[GW (G0W0 from PBE)] Ba₂S₃ [#109], +4.5% uniaxial strain along [001]: computed energy gap = 3.01 eV
[PBE] ordered Sn₀.₅Ge₀.₅O₂ [#82], on the lattice of SnSiO4: computed energy gap = 2.73 eV
[HSE06+D3(BJ)] MgCdH₃F [#38], on the lattice of MgHgH3F: computed energy gap = 2.87 eV
[HSE06@PBE] ordered Mg₀.₂₅Zn₀.₇₅O [#6], +3% shear strain between [100] and [001]: computed energy gap = 3.00 eV [observed: Mg0.25Zn0.75O (alloy, wurtzite, P63mc): band gap = 3.8 eV (film, 300 K, optical absorption)]
[HSE06@PBE] orthorhombic silicon diselenide, +1.5% biaxial strain in the (100) plane: computed energy gap = 2.63 eV [observed: unstrained SiSe2 (phase not stated): band gap = 2.4 eV]
[HSE06@PBE] Ca2HfZrO6 [P4/mmm]: computed energy gap = 5.30 eV
[revPBE] AlGaO₃ [#155]: computed energy gap = 3.82 eV [observed: AlGaO3 (alloy, R-3c): band gap = 6.45 eV (film, XPS energy-loss onset)]
[HSE06] ordered CuIn₀.₅Al₀.₅O₂ [#164]: computed energy gap = 2.06 eV
[LDA] ZrTiGe2Si2 [F222]: computed energy gap = 0.00 eV
[HSE06@PBE] ordered In₀.₅Al₀.₅BN₂ [#156]: computed energy gap = 1.67 eV
[GFN1-xTB (tight binding)] WS2 [P63/mmc], +3.6% biaxial strain in the (0001) plane: computed energy gap = 1.07 eV [observed: WS2 (P63/mmc): band gap = 1.3 eV (single crystal, p-type)]
[PBE] AlSn [P-6m2], -4.5% uniaxial strain along [0001]: computed energy gap = 0.00 eV
[PBEsol] Al2CoCu [P4/mmm], +2.4% uniaxial strain along [110], other dimensions held: computed energy gap = 0.00 eV
[r²SCAN+rVV10] AuNiSn₂ [#164]: computed energy gap = 0.00 eV
[LDA] ordered PbHf₀.₅Ti₀.₅O₃ [#123]: computed energy gap = 1.53 eV
[LDA] RuNi₂AgAl₄ [#123]: computed energy gap = 0.00 eV
[HSEsol] tin dioxide (SnO₂) [#198]: computed energy gap = 3.86 eV [observed: SnO2 (P42/mnm): band gap = 3.7 eV (n-type)]
[PBEsol] Na₆Cl₅I [#65]: computed energy gap = 4.46 eV
[r2SCAN] LaY₂AlO₆ [#156]: computed energy gap = 3.78 eV
[mBJ] Au₂ZnSiS₄ [#121]: computed energy gap = 1.31 eV
[r2SCAN] Cr₂SbTe [#187], +2.4% biaxial strain in the (0001) plane: computed energy gap = 0.00 eV
[PBE] RbHgCl₃ [#221], on the lattice of KHgCl3: computed energy gap = 0.00 eV
[PBE0@PBE] sinoite (disilicon dinitride oxide), +2.4% uniaxial strain along [010]: computed energy gap = 7.09 eV
[HSE03] ordered Ge₀.₅Sn₀.₅Cl₂, 2D form: computed energy gap = 3.07 eV